Computed values

[r²SCAN+U] Co₂FeSb₃O₁₂ (P2₁2₁2, #18): E_form = -1.5 eV/atom
[DFT (r2SCAN)] Zr₂TiRu₃As₃ (Amm2, #38): E_form = -0.9 eV/atom
[DFT-PBE] rutile-type CaBr2 (P42/mnm), no spin: E_form = -2.0 eV/atom [experiment: CaBr2 (Pnnm): formation enthalpy -682.8 kJ/mol]
[DFT (r2SCAN)] SiAsH (P2₁3, #198): E_form = 0.0 eV/atom
[DFT (r2SCAN)] MoNi₅Be₄ (P4/mmm, #123): E_form = -0.4 eV/atom
[DFT-PBE] Pa2Au (R-3m): E_form = -0.1 eV/atom
[DFT (r2SCAN)] MgNiZn2 (Fm-3m): E_form = -0.1 eV/atom
[r²SCAN+rVV10] Li₃Rh₂ (Pnma, #62): E_form = 0.0 eV/atom
[DFT (r2SCAN)] LiMnSnS4 (P4122): E_form = -0.9 eV/atom
[DFT (r2SCAN)] tetragonal CaTiO₃ (I4/mcm, #140): E_form = -3.4 eV/atom [experiment: CaTiO3 (Pnma): formation enthalpy -1661 kJ/mol (298 K, Kubaschewski's thermochemical tables)]
[DFT-PBE] Li2CdGeS4 (Pmn21): E_form = -0.9 eV/atom
[hybrid DFT (HSE06)] NaBaAs (P6₃/mmc, #194): E_form = -0.9 eV/atom